Calculated properties

Ge7C (space group C2/m) by optB88-vdW → density of electronic states g(E) within roughly 0.4 eV on either side of the Fermi level 0.117 states/eV per atom
Mo2S3Se (space group P3m1), uniaxial strain ε = +1.5% along [1-100] by rev-vdW-DF2 → calculated bandgap 0.7 eV [experiment: Mo2S3Se (alloy, P63/mmc): optical gap = 1.79 eV (1 layer, photoluminescence)]
NiSbS3 (space group C2/m) by rev-vdW-DF2 → mean distance between the antimony site and the 4 closest atoms 2.686 Å
PbSi3C2Ge2 (space group P3m1), at 6 GPa by rev-vdW-DF2 → cell volume per atom 16 Å3/atom
Mo4SSe7 (space group Pm), +0.75% biaxial strain in the (001) plane by GFN1-xTB (tight binding) (remark: doubtful: it relaxed to a cell whose proportions differ from the given one's by over 8%) → average electron effective mass 0.97 m_e
Al3GaAs4 (space group P3m1) by MACE-MPA-0 (machine-learned potential) → bulk modulus 80 GPa
MoSn2S6 (space group C2/m), uniaxial strain ε = +1% along [100] by r2SCAN+rVV10 → magnetization M 0.2 Bohr magnetons per atom
hcp Mn (space group P63/mmc) by DFT (PBE) → cell volume per atom 11 Å3/atom [experiment: Mn (I-43m): volume = 12.21 Å³/atom (298 K, diffraction)]
fluorite CdF2, under 8 GPa pressure by DFT (r2SCAN) → calculated bandgap 3.9 eV [experiment: CdF2 (Fm-3m) at ambient pressure: band gap = 8.0 eV (approximate value)]
PtNi7Si4 (space group Pmm2) by DFT (PBEsol) → lattice parameter a 3.698 Å, lattice parameter b 4.883 Å, c 7.476 Å, density ρ 8.835 g cm⁻³, average distance from each atom to its closest neighbor 2.320 Å
Cd10SSe9 (space group Cm) by DFT (PBEsol) → lattice parameter a 35.03 Å, lattice parameter b 4.287 Å, c 7.412 Å, density ρ 5.584 g cm⁻³, average distance from each atom to its closest neighbor 2.609 Å, conventional unit cell angle β 94.15 degrees
Sr2MnSeO6 (space group C2/m) by PBE+U → formation energy from the elements -2.3 eV per atom